Computed values

compound; symmetry; system; method; remark; result; measured
orthorhombic ZnFeTe2; No. 47; -; MACE-MPA-0 (machine-learned potential); doubtful; highest Γ-point phonon frequency of the simulation cell 136.6 cm⁻¹; -
tetragonal CaSrTi2O6; No. 99; under biaxial strain of +1.5% in the (001) plane; MACE-MPA-0 (machine-learned potential); -; atomic volume 12.3 Å³/atom; -
tetragonal zinc selenide (ZnSe); No. 129; under biaxial strain of +3% in the (001) plane; GW (G0W0 from LDA); -; calculated direct band gap 1.857 eV; unstrained ZnSe (zincblende, F-43m): band gap = 2.67 eV
orthorhombic AgIn3; No. 71; -; DFT (PBEsol); -; "calculated density 7.850 g/cc; mean nearest-neighbour distance 2.919 angstrom; unit-cell parameter a 3.158 angstrom; lattice constant b 4.771 angstrom; c 12.70 angstrom; ⟨dNN⟩ (Ag site, 10-fold coordination) 2.966 angstrom"; -
beta-copper(I) chloride; -; -1.6% uniaxial deformation along [1-100]; DFT (PBE); -; "harmonic mean of the directional hole effective masses 0.927 m_e; E(ε) − E(0) 0.488 meV atom⁻¹; uniaxial normal stress (compression negative) -0.494 GPa"; unstrained CuCl (F-43m): hole mass = 2 m_e (experimental value from a literature table)
CuAu-ordered GaAlN2; P-4m2; -; PET-OMat-S (machine-learned potential); -; atomic volume 11.2 Å³/atom; -
rhombohedral InAlO3; No. 161; -0.75% uniaxial deformation along [1-100]; HSE06@PBE; -; calculated direct band gap 4.051 eV; -
monoclinic FeCoNi2; No. 8; -; MACE-MPA-0 (machine-learned potential); -; "VRH shear modulus G 89.33 GPa; Hill Young's modulus EH 231.3 GPa; Voigt-Reuss-Hill Poisson ratio ν_VRH 0.295; longitudinal sound velocity vl (polycrystalline) 5.966 km/s; shear sound speed (polycrystalline) 3.218 km/s; Debye temperature from elastic wave velocities 478.4 K"; -
HfWSe4; Pc; -; DFT (PBE); -; avg. 1NN shell distance (Se site) 2.680 angstrom; -
hexagonal Zr4AlInN2; No. 187; in the Ti4AlInN2 lattice; r2SCAN meta-GGA; -; N(E) within ~0.2 eV of EF 0.321 states/eV per atom; -
monoclinic Cu4O2SeS; No. 3; -; r2SCAN meta-GGA; -; N(E) within ~0.2 eV of EF 0.424 states/eV per atom; -
trigonal LiCu2; No. 164; in the LiAg2 lattice; DFT (PBEsol); -; "mean nearest-neighbour distance 2.651 angstrom; ⟨dNN⟩ (Cu site, 12-fold coordination) 2.795 angstrom"; -
tetragonal molybdenum monoarsenide (MoAs); No. 109; -; PW91; doubtful: it includes the strain energy of another functional's geometry; ΔHf -0.20 eV per atom; -
NiPb3P4; I-42m; -1% biaxial strain in the (100) plane; DFT (PBE); -; atomic volume 25.9 Å³/atom; -
rhombohedral indium oxide (In2O3); No. 148; +5.4% shear, axes [0001] and [11-20]; BLYP+D3(BJ); doubtful; harmonic mean of the directional hole effective masses 2.432 m_e; -
trigonal Ti2SSe3; No. 156; -; DFT-LDA; -; ΔHf -1.24 eV per atom; -